Computed values

Crystal; Symmetry; Case; measured; Functional; Result
tetragonal CuLi2NaO2; I4mm; -; -; GGA-PBEsol; "lattice constant a 3.616 Å; lattice constant c 10.62 Å; density 3.166 g/cm³; mean distance to the nearest neighbour 1.930 Å; shortest distance from Cu to its first shell of neighbours 1.787 Å; longest distance from Cu to its first shell of neighbours 1.816 Å"
monoclinic N3Na; C2/m; P = 1.5 GPa; "N3Na (C2/m): a = 6.211, b = 3.658, c = 5.323 Å (on the paper's own axes); N3Na (hexagonal, R-3m) at ambient pressure: density = 1.853 g/cm³"; GGA-PBEsol; "lattice constant a 5.950 Å; lattice constant b 3.599 Å; lattice constant c 5.108 Å; density 2.030 g/cm³; mean distance to the nearest neighbour 1.488 Å; shortest distance from Na to its first shell of neighbours 2.410 Å"
orthorhombic B4Ho2Ni13Pr2; Cmmm; -; -; GGA-PBE; "lattice constant a 12.00 Å; lattice constant b 12.30 Å; lattice constant c 3.901 Å"
rhombohedral B2MgO6Zr; R-3; biaxially strained by -0.75% in the (0001) plane; -; GGA-PBEsol; "lattice constant a 4.721 Å; lattice constant c 15.20 Å; density 3.960 g/cm³; mean distance to the nearest neighbour 1.525 Å; shortest distance from Zr to its first shell of neighbours 2.101 Å; longest distance from Zr to its first shell of neighbours 2.101 Å"
tetragonal BaCuFeO5Y; P4mm; biaxially strained by +2.4% in the (001) plane; unstrained BaCuFeO5Y (P4mm): a = 3.86, c = 7.64 Å; GGA-PBEsol; "lattice constant a 3.948 Å; lattice constant c 7.366 Å; density 6.155 g/cm³; mean distance to the nearest neighbour 2.089 Å; shortest distance from O to its first shell of neighbours 1.830 Å; longest distance from O to its first shell of neighbours 2.003 Å"
cubic MoO6Sr2Zn; -; -; -; GGA-PBE; "lattice constant a 8.018 Å; density 5.574 g/cm³; mean distance to the nearest neighbour 2.122 Å; shortest distance from Mo to its first shell of neighbours 1.923 Å; longest distance from Mo to its first shell of neighbours 1.923 Å"
rhombohedral C2HfN3Ta4; R3m; P = 8 GPa; -; GGA-PBEsol; "lattice constant a 3.106 Å; lattice constant c 38.23 Å; density 15.10 g/cm³; mean distance to the nearest neighbour 2.180 Å; mean distance from the Ta site to its 6 nearest neighbours 2.192 Å"
tetragonal AsEuGaRu2; I4mm; biaxially strained by +0.75% in the (001) plane; -; GGA-PBE; "lattice constant a 4.334 Å; lattice constant c 10.09 Å; density 8.740 g/cm³; mean distance to the nearest neighbour 2.615 Å; shortest distance from Ru to its first shell of neighbours 2.425 Å; longest distance from Ru to its first shell of neighbours 2.487 Å"
orthorhombic CoMo2Ru5; Amm2; biaxially strained by +1% in the (010) plane; -; GGA-PBE; "lattice constant a 4.350 Å; lattice constant b 5.410 Å; lattice constant c 9.519 Å; density 11.21 g/cm³; mean distance to the nearest neighbour 2.668 Å; shortest distance from Ru to its first shell of neighbours 2.636 Å"
trigonal HfS3Se3Zr2; P3m1; under uniaxial strain of -4.5% in the [11-20] direction; -; r2SCAN+D3(BJ); "lattice constant a 3.695 Å; lattice constant c 18.18 Å; density 5.516 g/cm³; mean distance to the nearest neighbour 2.570 Å; shortest distance from Zr to its first shell of neighbours 2.535 Å; longest distance from Zr to its first shell of neighbours 2.706 Å"
Hf3GeO8; P-4m2; at 12 GPa; -; GGA-PBE; "lattice constant a 3.479 Å; lattice constant c 10.31 Å; density 9.791 g/cm³; mean distance to the nearest neighbour 1.997 Å; mean distance from the Ge site to its 4 nearest neighbours 1.957 Å"
CV2; P-3m1; +2.25% biaxial strain in the (0001) plane; "unstrained CV2 (Mo2C type, P-3m1): density = 5.75 g/cm³ (x-ray); unstrained CV2 (Mo2C type, pseudohexagonal, P-3m1): a = 2.906, c = 4.597 Å"; GGA-PBEsol; "lattice constant a 2.924 Å; lattice constant c 4.434 Å; density 5.762 g/cm³; mean distance to the nearest neighbour 2.023 Å; shortest distance from C to its first shell of neighbours 2.023 Å; longest distance from C to its first shell of neighbours 2.023 Å"
rhombohedral ordered Sn0.5Ge0.5S0.5Te0.5; R3m; biaxially strained by -3.6% in the (0001) plane; -; GGA-PBEsol; "lattice constant a 3.964 Å; lattice constant c 21.42 Å; density 6.000 g/cm³; mean distance to the nearest neighbour 2.746 Å; shortest distance from Sn to its first shell of neighbours 2.706 Å; longest distance from Sn to its first shell of neighbours 2.706 Å"
orthorhombic ordered In0.5Ga0.25Al0.25Sb; Fmm2; biaxially strained by -0.75% in the (001) plane; -; GGA-PBE; "lattice constant a 9.034 Å; lattice constant b 18.06 Å; lattice constant c 12.93 Å; density 5.120 g/cm³; mean distance to the nearest neighbour 2.734 Å; shortest distance from Al to its first shell of neighbours 2.695 Å"
NbMoN2; P-3m1; -3% uniaxial strain along [0001]; -; GGA-PBEsol; "lattice constant a 2.888 Å; lattice constant c 5.545 Å; density 8.989 g/cm³; mean distance to the nearest neighbour 2.160 Å; shortest distance from Nb to its first shell of neighbours 2.186 Å; longest distance from Nb to its first shell of neighbours 2.186 Å"
Hf2SnPtS8; P2/m; -; -; PBE+D3(BJ); "lattice constant a 6.233 Å; lattice constant b 3.605 Å; lattice constant c 11.21 Å; density 6.114 g/cm³; mean distance to the nearest neighbour 2.479 Å; β of the conventional cell 90.15 °"